DFT results

Na12Co4NbO4(CO3)4(PO4)3 (#1)
functional: r²SCAN+U
largest atomic moment: 2.61 μB
magnetisation: 0.00 T
lead of parallel spins over the best other order: -3 meV per magnetic atom

UNiZn (#189)
functional: r2SCAN meta-GGA
largest atomic moment: 1.95 μB
magnetisation: 0.00 T
size of the spin polarisation at Fermi level: 0.00 %
lead of parallel spins over the best other order: -11 meV per magnetic atom

Be15TiS16 (I-43m)
functional: r2SCAN meta-GGA
remark: the magnetic order is undecided
largest atomic moment: 1.34 μB
magnetisation: 0.05 T
lead of parallel spins over the best other order: -1 meV per magnetic atom

HT-TbTiGe
functional: r2SCAN meta-GGA
remark: 4f moments left out
largest atomic moment: 1.02 μB
magnetisation: 0.35 T
size of the spin polarisation at Fermi level: 34 %
lead of parallel spins over the best other order: 90 meV per magnetic atom
experiment: TbTiGe (P4/nmm): ordered moment = 9 μB (for Tb, give or take 0.6, at 2 K, by neutron diffraction, on a powder)